Computed values

compound & symmetry & functional & result & expt. \\
\hline
B3InN4 & P-4m2, tetragonal & PET-OMat-S (machine-learned potential) & shear modulus (VRH average) 184.1 GPa; Young's modulus E in the Hill approximation 451.2 GPa; C11 575.3 GPa; C12 67.23 GPa; C13 157.5 GPa; C33 551.1 GPa & - \\
Cd7Se6Te & R3m, rhombohedral & MACE-MPA-0 (machine-learned potential) & shear modulus (VRH average) 12.85 GPa; Young's modulus E in the Hill approximation 34.68 GPa; C11 60.02 GPa; C12 29.70 GPa; C13 25.39 GPa; C33 63.60 GPa & - \\
VNi5 & P-62m & MACE-MPA-0 (machine-learned potential) & shear modulus (VRH average) 84.85 GPa; Young's modulus E in the Hill approximation 225.3 GPa; C11 351.4 GPa; C12 175.2 GPa; C13 129.2 GPa; C33 387.9 GPa & - \\
CsSe4TeTl & Cm, monoclinic & MACE-MPA-0 (machine-learned potential) & shear modulus (VRH average) 4.09 GPa; Young's modulus E in the Hill approximation 10.92 GPa; Poisson's ratio (Hill) 0.334; polycrystalline longitudinal sound velocity 1.772 km s⁻¹; vt (polycrystal) 0.885 km s⁻¹; Debye temperature from elastic constants 89.99 K & - \\
Mg2LuNbO6 & R3 & SevenNet-0 (machine-learned potential) & shear modulus (VRH average) 70.02 GPa; Young's modulus E in the Hill approximation 181.4 GPa; C11 250.4 GPa; C12 113.3 GPa; C13 95.27 GPa; C33 223.8 GPa & - \\
CF2GeLa2N4 & C2/m, monoclinic & PET-MAD-S 1.6 (machine-learned potential) & shear modulus (VRH average) 29.72 GPa; Young's modulus E in the Hill approximation 75.25 GPa; Γ-point frequency of the computational cell's topmost phonon branch 1958 cm-1; Poisson's ratio (Hill) 0.266; polycrystalline longitudinal sound velocity 4.292 km s⁻¹; vt (polycrystal) 2.423 km s⁻¹ & - \\
P2ScTi2Zr & I4mm, tetragonal & PET-OMat-S (machine-learned potential) & shear modulus (VRH average) 86.57 GPa; Young's modulus E in the Hill approximation 213.2 GPa; C11 206.6 GPa; C12 106.8 GPa; C13 73.59 GPa; C33 271.8 GPa & - \\
Mg3O8Si2Zn & P-3m1, trigonal & rigid-ion Morse (force field) & shear modulus (VRH average) 46.97 GPa; Young's modulus E in the Hill approximation 123.8 GPa; C11 142.6 GPa; C12 88.11 GPa; C13 67.30 GPa; C33 332.2 GPa & - \\
Mg2TiO4 & C2/m & DFT (PBEsol) & shear modulus (VRH average) 51.69 GPa; Young's modulus E in the Hill approximation 138.3 GPa; Poisson's ratio (Hill) 0.338; polycrystalline longitudinal sound velocity 8.005 km s⁻¹; vt (polycrystal) 3.965 km s⁻¹ & Mg2TiO4 (spinel, Fd-3m): longitudinal speed of sound 8.48 km/s (polycrystal), transverse speed of sound 4.67 km/s (polycrystal) \\
SrPbF6 & Fm-3m & DFT (PBEsol) & shear modulus (VRH average) 17.45 GPa; Young's modulus E in the Hill approximation 46.68 GPa; C11 128.6 GPa; C12 7.63 GPa; C44 4.90 GPa & - \\
Ag2CdO4 & I41/a, tetragonal & DFT (PBEsol) & shear modulus (VRH average) 43.44 GPa; Young's modulus E in the Hill approximation 116.2 GPa; C11 179.5 GPa; C12 84.69 GPa; C13 86.68 GPa & - \\
zircon (O4SiZr) & - & r2SCAN meta-GGA & shear modulus (VRH average) 107.3 GPa; Young's modulus E in the Hill approximation 278.2 GPa; C11 421.5 GPa; C12 66.30 GPa; C13 154.2 GPa; C33 480.3 GPa & shear modulus 109 GPa (zircon, single crystal, 298 K, isotropic average, nonmetamict), Young's modulus 165 GPa (zircon, ceramic, 298 K), C11 424.4 GPa (zircon), C12 75.3 GPa (zircon, 293 K, resonant ultrasound spectroscopy), C13 154 GPa (zircon), C33 489.6 GPa (zircon) \\
Au2Cs2Te4Th & C2/m, monoclinic & DFT (PBEsol) & shear modulus (VRH average) 8.13 GPa; Young's modulus E in the Hill approximation 21.23 GPa; Poisson's ratio (Hill) 0.305; polycrystalline longitudinal sound velocity 2.033 km s⁻¹; vt (polycrystal) 1.077 km s⁻¹; Debye temperature from elastic constants 107.7 K & - \\
Bi2CaO6 & P-31m, trigonal & DFT (PBEsol) & shear modulus (VRH average) 40.38 GPa; Young's modulus E in the Hill approximation 104.9 GPa; C11 188.0 GPa; C12 98.48 GPa; C13 52.62 GPa & - \\
BaO6PRh & P312, trigonal & optPBE-vdW & shear modulus (VRH average) 44.05 GPa; Young's modulus E in the Hill approximation 116.6 GPa; C11 219.1 GPa; C12 111.9 GPa; C13 58.88 GPa; C33 140.4 GPa & - \\
As2BaNiTi & I-4m2, tetragonal & DFT (PBEsol) & shear modulus (VRH average) 34.53 GPa; Young's modulus E in the Hill approximation 89.04 GPa; C11 120.6 GPa; C12 52.51 GPa; C13 50.41 GPa; C33 92.09 GPa & - \\
CLaSSc & R3m, rhombohedral & DFT (PBEsol) & shear modulus (VRH average) 48.17 GPa; Young's modulus E in the Hill approximation 125.1 GPa; C11 149.5 GPa; C12 83.72 GPa; C13 68.80 GPa; C33 194.1 GPa & - \\
RbPtO6I & P312 & MACE-MPA-0 (machine-learned potential) & shear modulus (VRH average) 20.34 GPa; Young's modulus E in the Hill approximation 52.95 GPa; C11 118.2 GPa; C12 48.24 GPa; C13 25.62 GPa; C33 38.70 GPa & - \\
Bi4GeMg2Si & I-4, tetragonal & DFT (PBEsol) & shear modulus (VRH average) 12.57 GPa; Young's modulus E in the Hill approximation 33.91 GPa; C11 51.63 GPa; C12 31.92 GPa; C13 31.97 GPa; C33 43.11 GPa & - \\
HfN4TaTi2 & Cmmm, orthorhombic & PET-OMAD-S (machine-learned potential) & shear modulus (VRH average) 146.3 GPa; Young's modulus E in the Hill approximation 374.0 GPa; Poisson's ratio (Hill) 0.278; polycrystalline longitudinal sound velocity 6.761 km s⁻¹; vt (polycrystal) 3.748 km s⁻¹; Debye temperature from elastic constants 573.4 K & - \\
Al2Se5 & C2/m, monoclinic & HSE06+D3(BJ) & shear modulus (VRH average) 19.13 GPa; Young's modulus E in the Hill approximation 46.59 GPa; Poisson's ratio (Hill) 0.217 & - \\
CdHgTeSe & Cm & DFT (PBEsol) & shear modulus (VRH average) 14.23 GPa; Young's modulus E in the Hill approximation 38.70 GPa; Poisson's ratio (Hill) 0.360; polycrystalline longitudinal sound velocity 3.072 km s⁻¹; vt (polycrystal) 1.436 km s⁻¹; Debye temperature from elastic constants 152.8 K & - \\
AlAu2Mg & P63/mmc, hexagonal & PET-OMat-S (machine-learned potential) & shear modulus (VRH average) 37.45 GPa; Young's modulus E in the Hill approximation 99.21 GPa; C11 154.2 GPa; C12 76.52 GPa; C13 63.10 GPa; C33 137.9 GPa & - \\
CaLi2Te4Th & P2/m, monoclinic & PET-OMat-S (machine-learned potential) & shear modulus (VRH average) 15.13 GPa; Young's modulus E in the Hill approximation 38.60 GPa; Poisson's ratio (Hill) 0.276; polycrystalline longitudinal sound velocity 2.995 km s⁻¹; vt (polycrystal) 1.667 km s⁻¹; Debye temperature from elastic constants 177.2 K & - \\
HfN4Nb2Ta & P4mm, tetragonal & PET-OMat-S (machine-learned potential) & shear modulus (VRH average) 107.9 GPa; Young's modulus E in the Hill approximation 287.8 GPa; C11 471.7 GPa; C12 283.9 GPa; C13 160.0 GPa; C33 455.7 GPa & - \\
Al3Ge2La3Rh & P-62m, hexagonal & PET-MAD-S 1.6 (machine-learned potential) & shear modulus (VRH average) 40.00 GPa; Young's modulus E in the Hill approximation 100.3 GPa; C11 93.59 GPa; C12 40.27 GPa; C13 53.71 GPa; C33 148.4 GPa & - \\
GaSSbSe2 & R3m, rhombohedral & PET-OMat-S+D3(BJ) (machine-learned potential) & shear modulus (VRH average) 14.97 GPa; Young's modulus E in the Hill approximation 39.21 GPa; C11 72.90 GPa; C12 26.79 GPa; C13 17.48 GPa; C33 48.71 GPa & - \\
FeGa2Se4 & I-42m & PET-OMat-S (machine-learned potential) & shear modulus (VRH average) 20.48 GPa; Young's modulus E in the Hill approximation 51.81 GPa; Γ-point frequency of the computational cell's topmost phonon branch 255.1 cm-1; Poisson's ratio (Hill) 0.265; polycrystalline longitudinal sound velocity 3.623 km s⁻¹; vt (polycrystal) 2.049 km s⁻¹ & - \\
BaCuO4 & P-1 & LC-ωPBE & shear modulus (VRH average) 24.42 GPa; Young's modulus E in the Hill approximation 65.03 GPa; Poisson's ratio (Hill) 0.332; polycrystalline longitudinal sound velocity 4.322 km s⁻¹; vt (polycrystal) 2.169 km s⁻¹; Debye temperature from elastic constants 299.6 K & - \\
Ag3Br3INa & P4/mmm, tetragonal & PBE0 & shear modulus (VRH average) 10.39 GPa; Young's modulus E in the Hill approximation 28.12 GPa; Γ-point frequency of the computational cell's topmost phonon branch 180.6 cm-1; Poisson's ratio (Hill) 0.353; polycrystalline longitudinal sound velocity 2.862 km s⁻¹; vt (polycrystal) 1.363 km s⁻¹ & - \\
HfLaO6Sb & P312, trigonal & DFT (PBEsol) & shear modulus (VRH average) 54.72 GPa; Young's modulus E in the Hill approximation 144.7 GPa; C11 252.4 GPa; C12 127.3 GPa; C13 94.25 GPa & - \\
I3K2Na & I4/mmm, tetragonal & PET-MAD-S 1.6 (machine-learned potential) & shear modulus (VRH average) 8.03 GPa; Young's modulus E in the Hill approximation 20.14 GPa; C11 23.22 GPa; C12 12.58 GPa; C13 4.35 GPa; C33 34.05 GPa & - \\